N2 Nb1 Ti1 (P4/mmm), uniaxial strain ∥ [110]: -0.5% | PET-MAD-S 1.6 (machine-learned potential) | energy relative to the unstrained cell: 0.428 meV/atom | uniaxial stress, positive in tension: -2.677 GPa
Ag1 K5 S3 (P-62m), +3% biaxial strain in (0001), no Poisson relaxation | MACE-MPA-0 (machine-learned potential) | energy relative to the unstrained cell: 9.461 meV/atom | mean in-plane stress, positive in tension: 1.329 GPa
Fe1 Ni1 Pd1 Pt1 (Pmmm) | DFT (PBEsol) | volume: 13.0 Å³ per atom
Mn3 S2 Se1 (I-4m2), non-spin-polarized | DFT (PBE) | volume: 16.4 Å³ per atom
ZrHfO4 (Pmmn) | DFT (r2SCAN) | mean electron effective mass: 1.00 electron masses
C5 Si4 Ta1 (Imm2) | PET-MAD-S 1.6 (machine-learned potential) | bulk modulus: 208 GPa
ordered Mg0.5Zn0.5O (P-4m2), biaxial ε∥ = +2.4%, (001) plane | HSE06@PBE | calculated smallest direct gap: 3.544 eV [lab value: Mg0.5Zn0.5O (alloy, P63mc): band gap 4.5 eV (film)]
C1 O4 Ti1 (R-3m), P = 8 GPa | MACE-MPA-0 (machine-learned potential) | volume: 15.5 Å³ per atom
As1 B3 Ga3 N5 (P3m1), biaxial ε∥ = -0.75%, (0001) plane | r2SCAN+rVV10 | density of states within about 0.4 eV of the Fermi level: 0.111 states/eV per atom | energy relative to the unstrained cell: 1.927 meV/atom | mean in-plane stress, positive in tension: -3.610 GPa
ordered Na0.5Li0.5Ta0.5Nb0.5O3 (R3) | DFT (PBE) | hole mass (harmonic mean over directions): 2.850 m_e
ordered MoS1.5Se0.25Te0.25 (Pm), shear strain of +2.25% between the [010] and [001] directions | PBE+D3(BJ) | mean distance to the nearest neighbour: 2.437 Å | shortest distance from Se to its first shell of neighbours: 2.521 Å | longest distance from Se to its first shell of neighbours: 2.524 Å
KF (potassium fluoride) (Fm-3m), P = 7.5 GPa | DFT (r2SCAN) | mean electron effective mass: 0.53 electron masses
TiCo2Al (P4/mmm) | DFT (r2SCAN) | volume: 12.3 Å³ per atom
Al4 Ni15 V1 (P4/mmm) | DFT (PBE) | net magnetic moment: 0.10 μB per atom
SrAl2ZrO6 (R32) | SevenNet-l3i5 (machine-learned potential) | formation energy: -2.97 eV per atom
ordered PbHf0.5Ti0.5O3 (P4/mmm), relaxed from Pmmm | DFT (PBEsol) | formation energy: -2.52 eV per atom
beta-Ge3N4 (P63/m), started as P63/m | DFT (PBE) | mean electronic relative permittivity: 5.017
TaSbO5 (Cmcm) | DFT (PBE) | lattice constant a: 7.524 Å | lattice constant b: 9.314 Å | lattice constant c: 7.514 Å | density: 4.827 g/cm³ | mean distance to the nearest neighbour: 1.908 Å
SnGe (Pmma), +0.75% shear strain between [100] and [010] | DFT (PBE) | lowest optical phonon at the zone centre (negative if imaginary): 48.64 cm⁻¹
Al2 Ge2 Se5 (P-3m1) | rVV10 | formation energy: -0.51 eV per atom
O3 P1 Sn1 (P2_1/c) | DFT (PBE) | formation energy: -1.80 eV per atom
ZrGeSi4N8 (Pm), -3.6% biaxial strain in the (001) plane | PBE0@PBE | calculated smallest direct gap: 4.205 eV
SnO2 (tin dioxide) (P4_2/nmc) | rigid-ion Morse (force field) | lowest optical phonon at the zone centre (negative if imaginary): 76.79 cm⁻¹
Hf1 O9 Sr3 Ti2 (P4/mmm), shear strain of +4.5% between the [100] and [001] directions | DFT (PBE) | shear stress: 4.307 GPa
Au1 Pd1 Sn8 (C222), biaxial ε∥ = +3%, (100) plane | WC | calculated band gap: 0.00 eV
ordered Ge0.5Si2.5N4 (I-4) | DFT (PBEsol) | calculated band gap: 3.57 eV
O9 Pb3 Ti2 Zr1 (P4/mmm) | SevenNet-l3i5 (machine-learned potential) | formation energy: -2.30 eV per atom
B2 MnPd (Pm-3m), +1% biaxial strain in the (001) plane | SCAN | density of states within about 0.4 eV of the Fermi level: 0.442 states/eV per atom
NiWMo2 (Cmm2), -0.8% uniaxial strain along [100] | PET-OMAD-S (machine-learned potential) | energy relative to the unstrained cell: 0.610 meV/atom | uniaxial stress, positive in tension: -1.720 GPa
Mo1 Nb1 Si4 Ti1 V1 (Pmm2), biaxial ε∥ = -2.4%, (010) plane | DFT (r2SCAN) | density of states within about 0.2 eV of the Fermi level: 0.488 states/eV per atom
F3 Li1 Na2 (P-3m1), biaxial ε∥ = +1%, (0001) plane | PBEsol+D3(BJ) | lowest optical phonon at the zone centre (negative if imaginary): 153.6 cm⁻¹
Al1 Cd1 In1 O4 (R3m), uniaxial strain ∥ [11-20]: -2% | DFT (PBEsol) (remark: doubtful: the differences between the cells may be largely numerical noise or rounding) | mean electron effective mass: 0.22 electron masses